r²SCAN, of the electrons alone, at long wavelengths predicts that α-V2O5 (Pmmn) has a birefringence of 0.528 and a refractive index of 2.237. Measurements on V2O5 (Pmmn) find a refractive index of 2.42.
r²SCAN, of the electrons alone, at long wavelengths predicts that monoclinic Cu2SiSe3 (Cc) has a birefringence of 0.213 and a refractive index of 3.194.
r²SCANh, of the electrons alone, at long wavelengths gives trigonal La3Ga5SiO14 (P3) a birefringence of 0.008 and a refractive index of 1.888. Experimentally, La3Ga5SiO14 (P321) has a size of the birefringence of 0.0112 (at 589.3 nm, optically positive, prism goniometry) and a refractive index of 1.91 (single crystal, along c, typical value).
HSE06, of the electrons alone, at long wavelengths gives monoclinic BaTi2O5 (C2) a birefringence of 0.046 and a refractive index of 2.115.